[r²SCAN+rVV10] chalcopyrite silver indium sulfide: effective mass of electrons = 0.12 m_0
[PBE0@PBE] B1 zinc oxide, under uniaxial strain of -1% in the [110] direction: calculated electronic band gap = 3.40 eV; vs lab value: unstrained ZnO (wurtzite, P63mc): band gap 3.35 eV (300 K, direct)
[DFT (LDA)] wurtzite aluminum arsenide: second-order elastic constant C33 = 154.8 GPa, second-order elastic constant C44 = 33.94 GPa, ν_VRH = 0.265, empirically estimated Vickers hardness = 6.273 GPa, isotropic aggregate VP = 5.853 km/s, polycrystalline transverse sound velocity = 3.310 km/s; vs lab value: AlAs (F-43m): Knoop hardness 5 GPa, longitudinal speed of sound 5.7 km/s (approximate, derived from GaAs/AlAs superlattice line frequencies with elastic model, along growth axis, Raman folded acoustic phonons); AlAs (zincblende, F-43m): Poisson's ratio 0.3
[GLLB-SC] orthorhombic CsCu2Cl3 (No. 63), (001) in-plane biaxial strain of +1.6%: calculated smallest direct gap = 4.654 eV; vs lab value: CsCu2Cl3 (Cmcm): optical gap 4.33 eV (film, 90 K, optical absorption)